Calculated properties

In the lab, unstrained BaTe (Fm-3m) shows a refractive index of 2.44 (at 589 nm). In the lab, unstrained BaTe (rock-salt, Fm-3m) shows an electronic permittivity of 5.66.
Task: estimate the DFT (PBE) result for rocksalt barium telluride (space group Fm-3m) (+2.4% [001] uniaxial strain).
Answer: lowest ω_opt(Γ) (< 0 if imaginary) 70.67 cm⁻¹, mean electronic dielectric constant ε_∞ 5.914 and orientationally averaged refractive index in the long-wavelength limit 2.432

Task: estimate the SevenNet-l3i5 (machine-learned potential) result for SrMgGe (space group F-43m) (on the lattice of CaMgGe).
Answer: Hill shear modulus 23.98 GPa, modulus of elasticity (Hill average) 64.51 GPa, elastic stiffness constant C11 107.3 GPa, elastic stiffness constant C12 50.51 GPa, elastic stiffness constant C44 21.41 GPa and Poisson's ratio from the Hill-averaged bulk and shear moduli 0.345

Task: estimate the PET-MAD-S 1.6+D3(BJ) (machine-learned potential) result for a sheet of In6TeSSe4 (uniaxially strained in-plane by +1.6%, normal to a shortest lattice vector).
Answer: strain energy 1.395 meV atom⁻¹ and uniaxial stress (tension positive) 0.781 N/m

Task: estimate the PBE0@PBE result for a sheet of Bi2P2SeTe2S3 (remark: doubtful).
Answer: ionization energy 6.11 eV

Experiment gives VC (Fm-3m) a shear modulus of 159 GPa, a Young's modulus of 430 GPa (polycrystal, ultrasonic) and a Poisson's ratio of 0.22 (cubic).
Q: What does GFN1-xTB (tight binding) give for rocksalt vanadium carbide?
A: The Hill shear modulus is 115.4 GPa, the modulus of elasticity (Hill average) is 293.6 GPa, the elastic stiffness constant C11 is 410.5 GPa, the elastic stiffness constant C12 is 116.6 GPa, the elastic stiffness constant C44 is 98.13 GPa and the Poisson's ratio from the Hill-averaged bulk and shear moduli is 0.272.

Task: estimate the PET-OMAD-S (machine-learned potential) result for monoclinic SnCd3Se2Te2 (space group C2/m).
Answer: heat of formation -0.37 eV/atom

Task: estimate the r2SCAN+D3(BJ) result for monoclinic Sn4S5Se3 (space group Cm) (Cm-type order, 54% pairs of dissimilar atoms) (remark: doubtful: it includes the strain energy of another functional's geometry).
Answer: heat of formation -0.53 eV/atom

Task: estimate the DFT (PBE) result for Tb4CoP (space group P4/mcc).
Answer: volume 24.1 Å³ per atom

Task: estimate the revTPSS result for Heusler Ni2MnSn.
Answer: near-Fermi-level density of states (DOS, window half-width ≈ 0.2 eV) 0.596 states/eV per atom, average Fermi velocity 4.839 10⁵ m/s, spin polarization near E_F -25.82 % and maximum site-projected spin moment 3.537 Bohr magnetons

Q: What does PET-OMat-S (machine-learned potential) give for trigonal Ga5AlP6 (space group P31m)?
A: The heat of formation is -0.45 eV/atom.

Task: estimate the AM05 result for tetragonal W4BS (space group I-4m2).
Answer: near-Fermi-level density of states (DOS, window half-width ≈ 0.2 eV) 0.610 states/eV per atom

Task: estimate the PET-OMAD-S (machine-learned potential) result for monoclinic Mg5ZnS5Se (space group P2).
Answer: lowest ω_opt(Γ) (< 0 if imaginary) 75.53 cm⁻¹

Q: What does PBE+D3(BJ) give for tetragonal CdTeMoO6 (space group P-42_1m) (ε_biax = +2.4% in the (001) plane) (remark: without LO-TO splitting)?
A: The ω_max(Γ) is 931 cm⁻¹.

Q: What does DFT (PBEsol) give for Mg3SeTe2 (space group P3m1) (+0.5% biaxial strain in the (0001) plane)?
A: The cell parameter a is 4.453 angstrom, the cell length c is 10.84 angstrom, the mass density is 3.632 g/cm3, the average nearest-neighbor distance is 2.680 angstrom, the shortest Mg–X distance (X in the first shell) is 2.570 angstrom and the d_max from Mg to its first coordination shell is 2.786 angstrom.

Q: What does PET-MAD-S 1.6+D3(BJ) (machine-learned potential) give for trigonal platinum disulfide (space group P-3m1) (ε_biax = -1.6% in the (0001) plane) (remark: doubtful: it relaxed to a cell whose proportions differ from the given one's by over 8%)?
A: The strain energy is 5.449 meV atom⁻¹ and the mean biaxial stress (tension positive) is -2.935 GPa.

Task: estimate the PBEsol0 result for tetragonal Ba2SnTiO6 (space group P4/mmm) (shear strain of +4.5% between the [100] and [001] directions).
Answer: computed minimum direct energy gap 4.763 eV

Task: estimate the PBE+D4 result for MgLiBi (space group P4/nmm).
Answer: heat of formation -0.37 eV/atom

Task: estimate the r2SCAN meta-GGA result for In4P2AsSb (space group R3m).
Answer: volume 28.7 Å³ per atom

Task: estimate the DFT (PBE) result for tetragonal ZnCuO2 (space group P4/mmm).
Answer: lowest ω_opt(Γ) (< 0 if imaginary) -269.8 cm⁻¹

Q: What does MEAM (force field) give for Cu3Ni (space group I4/mmm) (-1% uniaxial strain along [100])?
A: The volume is 11.6 Å³ per atom.

Q: What does PET-OMat-S (machine-learned potential) give for trigonal Ta3Mo3Ga2C4 (space group P3m1)?
A: The incompressibility is 211 GPa.

When SrTiO3 (Pm-3m) is measured, the band gap is 3.25 eV (perovskite, indirect).
Q: What does HSE06 hybrid DFT give for cubic strontium titanate?
A: The computed E_gap is 3.28 eV.

Q: What does DFT (PBEsol) give for orthorhombic Fe2PtNi (space group Pmm2)?
A: The volume is 12.2 Å³ per atom.

Q: What does PET-OMAD-S (machine-learned potential) give for rhombohedral RuNiSi4 (space group R-3m) (pressurized to 2.5 GPa)?
A: The volume is 13.7 Å³ per atom.

Task: estimate the DFT-LDA result for 1T-HfSe2 (space group P-3m1) (+1.5% biaxial strain in the (0001) plane).
Answer: lowest ω_opt(Γ) (< 0 if imaginary) 96.70 cm⁻¹

Q: What does r2SCAN+D3(BJ) give for orthorhombic ScHO2 (space group Cmc2_1) (pressurized to 6 GPa)?
A: The volume is 9.8 Å³ per atom.

Task: estimate the Stillinger-Weber (force field) result for CdHgZn2S4 (space group P3m1).
Answer: volume 22.2 Å³ per atom

As measured, SrRuO3 (perovskite, Pnma) at ambient pressure has an ordered moment of 1.4 μB (for Ru, neutron diffraction).
Q: What does DFT-LDA give for cubic SRO (pressurized to 2.5 GPa)?
A: The near-Fermi-level density of states (DOS, window half-width ≈ 0.2 eV) is 0.915 states/eV per atom, the spin polarization near E_F is 6.74 % and the maximum site-projected spin moment is 0.372 Bohr magnetons.

In experiments on GaAl2N3 (alloy, P63mc), the band gap is 4.87 eV (film, optical transmittance and reflectance).
Q: What does r2SCAN meta-GGA give for monoclinic GaAl2N3 (space group Cm) (ε_biax = +3.6% in the (001) plane)?
A: The computed minimum direct energy gap is 3.174 eV.

Q: What does PET-OMat-S (machine-learned potential) give for rhombohedral CuGaAl (space group R-3m)?
A: The heat of formation is -0.14 eV/atom.

Q: What does r2SCANh give for triclinic HgV2P4O14 (space group P-1) (ε_biax = -3% in the (010) plane)?
A: The computed E_gap is 1.17 eV.

Task: estimate the vdW-DF-cx result for monoclinic TaNb3Si3Ge (space group Pm) (remark: doubtful: the cells may differ in a second way, such as a distortion that only some of them made, so their differences needn't come from the stated change).
Answer: near-Fermi-level density of states (DOS, window half-width ≈ 0.2 eV) 0.473 states/eV per atom